Crystal, Space group, experimental value, Functional, Remark, Energy of formation [eV per atom]
TaGa3, I4/mmm, -, rev-vdW-DF2, doubtful: it includes the strain energy of another functional's geometry, -0.2
In6PAs5, P3m1, -, revPBE+D3, doubtful: it includes the strain energy of another functional's geometry, -0.3
rhombohedral GaAlS3, R-3, -, r2SCAN meta-GGA, -, -0.9
monoclinic AlBSb2, C2/m, -, PET-OMAD-S (machine-learned potential), doubtful: it includes the strain energy of another functional's geometry, 0.3
orthorhombic WTi2VSe8, Cmm2, -, DFT (PBEsol), -, -0.7
tetragonal dimagnesium silicate, I4/mmm, "Mg2SiO4 (Pnma): formation enthalpy = -2176.9 kJ/mol, or -3.2232 eV/atom (single crystal, 298.15 K, HF solution calorimetry)", DFT (PBE), -, -2.4
cubic ordered Sn0.375Si0.125Ge0.5, P-43m, -, r2SCAN meta-GGA, doubtful: it includes the strain energy of another functional's geometry, 0.1
monoclinic ordered PtSe1.75Te0.25, Cm, -, LAK, doubtful: it includes the strain energy of another functional's geometry, -0.3
γ-trisilicon tetranitride, Fd-3m, "formation enthalpy = -776 kJ/mol (powder, oxide melt drop solution calorimetry)", MS2, -, -1.1
cubic GeTe, Fm-3m, "GeTe (R3m): formation enthalpy = -49.5 kJ/mol (powder, 298 K)", SevenNet-0 (machine-learned potential), -, -0.1
ScBAlN3, P3m1, -, PET-OMAD-S (machine-learned potential), -, -1.1
rhombohedral PbZn3Se2Te2, R3m, -, PET-OMat-S (machine-learned potential), -, -0.3
MoReS2Se2, P3m1, -, vdW-DF-C09, doubtful: it includes the strain energy of another functional's geometry, -0.6
orthorhombic ScCuOTe, Pmm2, -, MS2, doubtful: it includes the strain energy of another functional's geometry, -1.4
orthorhombic ordered Si0.5Ge0.5O2, Cmmm, -, DFT (PBEsol), -, -2.3
HfTi5C3N3, Cm, -, PET-MAD-S 1.6 (machine-learned potential), -, -1.6